Computed values

According to G0W0 from HSE06 with spin-orbit coupling, Ga₂TeS₂ [I4₁md, #109] has an E_inv (G0W0, negative for inverted bands) of 3.63 eV. At the r²SCAN level, the (105) surface of Ti₃Zn₂ [I4/mmm, #139] shows a surface energy per unit area of 1.86 J m⁻². According to the RPA on a reaction (on r2SCAN's orbitals), Ca₂RuH₆ [Fm3̄m, #225] has a RPA H₂ release energy of 1.87 eV per molecule. According to r²SCAN, ZrGeSb [P4/nmm, #129] has a heat of formation of -0.65 eV/atom. According to HSE, cyclododecasulfur (S) has a calculated energy gap of 3.07 eV. As measured, S (Fddd) has a band gap of 2.65 eV (direct). According to r2SCAN+rVV10, Hg₃Bi₄Sb₂ [P1̄, #2] has a heat of formation of 0.05 eV/atom. According to G0W0 with the Bethe-Salpeter equation (from r2SCAN), xenotime YPO₄ [I4₁/amd, #141] has a calculated E_g^opt (G0W0+BSE) of 8.14 eV, a lowest direct excitonic transition energy from G₀W₀ and the Bethe–Salpeter equation of 8.18 eV and a calculated exciton binding energy included in the optical gap of 1.11 eV. In experiments on YPO4 (I41/amd), the optical gap is 8.55 eV (powder, 7 K, exciton peak in VUV luminescence excitation spectrum). At the r²SCAN level, BaPdSn₃ [I4mm, #107] shows a shear modulus G of 27 GPa and an elastic modulus of 71.5 GPa. At the r²SCAN level, the (100) surface of CuMnTeO₆ [Pc, #7] shows a surface energy per unit area of 1.10 J m⁻². According to r2SCAN+DMFT at 600 K, YMoO₃ [Pnma, #62] has a magnetic-ion character at the poorer band edge in DMFT, set to 0 if gapless or if a wide band determines the gap of 77 %. At the GGA-PBEsol level, the (112) surface of TiV5 [P-1] shows a surface energy per unit area of 2.62 J m⁻². At the r²SCAN level, Rb4HgS3 [Cc] shows a r2SCAN-calculated ε_inf of 3.43. According to derived from diffusion Monte Carlo on cohesion (with LDA's fixed nodes) and from the RPA on formation and cohesion (on r2SCAN's orbitals), (NO)(BrF4) [I4cm] has an amount by which the random phase approximation underestimates the cohesive energy of 0.04 eV/atom. According to r²SCAN, the (211) surface of Si₂BP [I4̄2d, #122] (remark: may be polar) has a surface energy per unit area of 1.80 J m⁻². At the r2SCAN+rVV10 level, LaNiSn₃ [I4mm, #107] shows a ρ of 7.73 g cm⁻³, a formation energy with respect to competing phases of 58 meV/atom, an energy of cohesion of 4.43 eV/atom and a DOS at the Fermi level of 0.26 per eV per atom. According to r²SCAN, ErPtSi [Pnma, #62] has a shear modulus G of 70.2 GPa and an elastic modulus of 182 GPa.